Computed values

GaAlO3 (space group R3c) (+1.5% uniaxial strain along [0001]) was studied in SevenNet-l3i5 (machine-learned potential), where its volume equals 9.5 Å³/atom.
BeGa2P2S (space group #187) was studied in r2SCAN (remark: doubtful: the gap is so narrow that the bands may be crossed or inverted), where its computed band gap equals 0.04 eV.
Within PBE, MgCdIn4O8 (space group F-43m) (on the lattice of MgCdGa4O8) (remark: doubtful) is found to have a hole mass (harmonic mean over directions) of 6.458 m_e.
Within PBE, a sheet of Mg2SnBr6 (-1.5% biaxial strain in its plane) is found to have an ionization energy of 6.33 eV.
Within PBE, GaAlN2 (space group R-3m) (remark: doubtful: it includes the strain energy of another functional's geometry) is found to have an energy of formation of -0.56 eV/atom.
ordered ZnS0.6Se0.2Te0.2 (space group #44) (-1.5% biaxial strain in the (001) plane, other dimensions held) was studied in LAK, where its mean electron mass equals 0.19 m_e.
Within PBE, S (sulfur) (space group #65) is found to have a density of states within about 0.2 eV of the Fermi level of 0.464 states/eV per atom and a mean Fermi velocity of 14.66 10⁵ m/s.
AlBSb2 (space group #164) was studied in r2SCAN+rVV10, where its computed band gap equals 0.00 eV.
Within PBE+D3(BJ), CaCdPb (space group #189) is found to have a density of states within about 0.2 eV of the Fermi level of 0.199 states/eV per atom.
Within mBJ, Ge2Sb2S5 (space group #8) (+1.6% uniaxial strain along [001]) (remark: doubtful: the cells may differ in a second way, such as a distortion that only some of them made, so their differences needn't come from the stated change) is found to have a computed smallest direct gap of 0.590 eV.
Within PBEsol, CoNiSn (space group #156) is found to have a computed band gap of 0.00 eV.
In the lab, CrSi2 (P6422) shows a volume of 12.02 Å³/atom (diffraction). Within PET-OMat-S (machine-learned potential), CrSi2 (space group I4/mmm) is found to have a volume of 12.0 Å³/atom.
Within r2SCANh, NiSb2O4 (space group #135) (remark: not the ground state) is found to have a net moment of 0.29 μB/atom.
Within PBE, Zn3Sb2O8 (space group #15) is found to have an energy of formation of -1.22 eV/atom.
ordered Pb3Cd0.5Zn0.5Se4 (space group #10) was studied in MACE-MPA-0 (machine-learned potential), where its energy of formation equals -0.52 eV/atom.
SnMgGe2N4 (space group #8) was studied in PBE, where its computed smallest direct gap equals 1.399 eV.